Calculated properties

1. WV3O8 in Cmmm: PBEsol theoretical density 6.378 g/cm3, average nearest-neighbor distance ⟨d_NN⟩ 1.921 angstrom, a-axis lattice constant 6.467 angstrom, b 6.558 angstrom, c-axis lattice parameter 5.706 angstrom, W-site bond length averaged over the 6 nearest neighbours 1.941 angstrom
2. BaFe2ZrO6 in R3: CHGNet 0.3.0 (machine-learned potential) second-order elastic constant C44 19.21 GPa, Voigt-Reuss-Hill Poisson ratio ν_VRH 0.359, aggregate compressional wave velocity V_P 5.283 km/s, v_t (polycrystal) 2.476 km/s, Debye temperature from elastic wave velocities 352.9 K
3. Al6Ga2P7N in Cm, +4.5% shear strain between [001] and [010]: PW91 (remark: doubtful: it includes the strain energy of another functional's geometry) strain energy per atom 5.063 meV/atom
4. AlN (aluminum nitride), ε_biax = -1.5% in the (0001) plane: r2SCAN+rVV10 (remark: without LO-TO splitting) highest optical phonon frequency at Γ 760 cm^-1 [experiment: AlN (F-43m): highest zone-centre phonon 646 cm⁻¹ (film, infrared spectroscopic ellipsometry)]
5. vacancy-ordered double perovskite Cs2TeCl6 in Fm-3m: r²SCAN computed minimum direct band gap 3.043 eV
6. α-manganese sulfide in Fm-3m: r²SCAN (remark: not the ground state) V/N 17.8 Å^3/atom [experiment: volume 17.82 Å³/atom (diffraction)]
7. SiGe in P63/mmc: PBE electronic density of states near the Fermi level (within about 0.2 eV) 0.353 states/eV per atom, avg. Fermi velocity v_F 11.78 10⁵ m/s, ΔE relative to the WZ phase 298.8 meV/atom
8. SnSi5 in P3m1, +2.4% shear strain between [0001] and [11-20]: GFN1-xTB (tight binding) lowest Γ-point phonon frequency excluding acoustic modes (imaginary reported as negative) 51.04 cm^-1
9. YSc2In2N5 in Imm2: PBEsol (remark: doubtful) mean clamped-ion dielectric constant 9.508, polarization-averaged long-wavelength refractive index 3.083
10. MgCo2O4 (magnesium cobaltite) in Pmmn: r2SCAN+rVV10 electron effective mass 1.13 mₑ
11. Y3InN4 in Cmmm: PBEsol isotropic shear modulus μ (Hill approximation) 105.0 GPa, aggregate Young's modulus Y (VRH) 260.8 GPa, Voigt-Reuss-Hill Poisson ratio ν_VRH 0.243, aggregate compressional wave velocity V_P 6.877 km/s, v_t (polycrystal) 4.008 km/s
12. PtCu5 in Cmmm, uniaxial strain ∥ [001]: -2%: MEAM (force field) V/N 12.4 Å^3/atom
13. CuPt-ordered GaAlAs2: LDA computed bandgap energy 0.50 eV
14. W3MoO12 in P4mm, at 4 gigapascals: SevenNet-0 (machine-learned potential) V/N 14.2 Å^3/atom
15. AgBiF4 in R-3m: GW (G₀W₀@PBE) computed bandgap energy 4.72 eV
16. La3Si2 in P4/mbm: PBEsol electronic density of states near the Fermi level (within about 0.2 eV) 1.118 states/eV per atom
17. AgFeO2 (silver ferrite) in Cmcm, +3% axial strain along [100] at fixed cross-section: HSE03 computed bandgap energy 2.15 eV [experiment: unstrained AgFeO2 (3-layer polytype, R-3m): optical gap 1.82 eV (powder, diffuse reflectance)]
18. Cu3Au-type Pt3Zn: PBEsol V/N 14.5 Å^3/atom [experiment: volume 14.75 Å³/atom (diffraction)]
19. MoPt2Si3 in Pmc21, +2% uniaxial strain along [100]: r²SCAN V/N 14.9 Å^3/atom [experiment: unstrained MoPt2Si3 (Pmc21): volume 14.57 Å³/atom (293 K, diffraction)]
20. NbWSe3Te in P3m1: LDA electronic density of states near the Fermi level (within about 0.2 eV) 0.702 states/eV per atom
21. BaFe2TiO6 in R-3c: PBE+U V/N 14.8 Å^3/atom
22. Cr2SeTe in Amm2, ε_biax = -2.25% in the (100) plane: PBEsol a-axis lattice constant 6.204 angstrom, b 3.794 angstrom, c-axis lattice parameter 6.431 angstrom, theoretical density 6.814 g/cm3, average nearest-neighbor distance ⟨d_NN⟩ 2.614 angstrom, shortest Cr nearest-neighbour distance 2.571 angstrom
23. L12 lanthanum tristannide in Pm-3m, uniaxial strain ∥ [001]: +0.75%: LDA (remark: doubtful) electronic density of states near the Fermi level (within about 0.2 eV) 0.605 states/eV per atom
24. rock-salt ScN in Fm-3m, +1.2% uniaxial strain along [110]: SCAN strain energy per atom 1.083 meV/atom, uniaxial tensile stress (negative in compression) 4.091 GPa
25. V2S3Te in P3m1, using the Mo2S3Te cell parameters: PBE+rVV10L electronic density of states near the Fermi level (within about 0.2 eV) 0.580 states/eV per atom, near-E_F spin polarization -50.13 %, largest atomic spin magnetic moment 0.774 μ_B
26. InBAl2As4 in Pm, uniaxial strain ∥ [100]: -2.4%: r2SCANh computed bandgap energy 1.28 eV
27. Fe6PtAu in P4/mmm: PET-OMat-S (machine-learned potential) formation energy from the elements 0.02 eV per atom
28. CuTaCo2 in P4/mmm: PBEsol (remark: doubtful: it includes the strain energy of another functional's geometry) formation energy from the elements -0.09 eV per atom
29. In2GaAlN4 in P3m1: GW (G₀W₀@PBE) computed minimum direct band gap 0.950 eV
30. Nb2CN in P4/mmm: PET-OMat-S (machine-learned potential) V/N 11.3 Å^3/atom
31. LaY2LuO6 in Cm, ε_biax = +0.75% in the (100) plane: PBE distance from O to its farthest first-shell neighbor 2.556 angstrom, out-of-plane strain normal to (100) -0.811 %
32. wurtzite mercury telluride, ε_biax = +1.5% in the (11-20) plane: PBE+D3(BJ) lowest Γ-point phonon frequency excluding acoustic modes (imaginary reported as negative) 16.80 cm^-1